DFT results

When WCu7 (Fm-3m) is calculated with PBEsol, the calculated E_gap is 0.00 eV.
When RhCu5 (R32) is calculated with r2SCAN, the calculated E_gap is 0.00 eV.
When Sc2SiSe (R-3m) is calculated with HSE06, the calculated E_gap is 0.00 eV.
When Cu2CdSnSeTe3 (P1) is calculated with HSE06, the calculated E_gap is 0.49 eV.
We ran HSE06 on Ti3Ru4Ni2Al3 (P3m1) and found that its calculated E_gap is 0.00 eV.
We ran SG4 on CsY2TlTe4 (P-6m2) and found that its calculated E_gap is 0.81 eV.
When unstrained RbF (Fm-3m) is measured, the band gap is 10.3 eV. When rock-salt RbF (Fm-3m) (+2% uniaxial strain along [110]) is calculated with HSEsol, the calculated E_gap is 7.55 eV.
Experiment gives Ti3Au (Pm-3n) a band gap of 0 eV (A15, a metal, no gap). We ran vdW-DF2 on β-Ti3Au (Pm-3n) and found that its calculated E_gap is 0.00 eV.
When In2Sb2B3N7 (Imm2) is calculated with HSE06, the calculated E_gap is 0.00 eV.
When PbAt2 (P63mc) is calculated with HSE06, the calculated E_gap is 2.15 eV.
We ran HSE03 on O3-NaCoO2 (R-3m) (+1% uniaxial strain along [1-100], other dimensions held) and found that its calculated E_gap is 3.67 eV.
When MgZnSiO4 (Cm) is calculated with PBEsol, the calculated E_gap is 2.59 eV.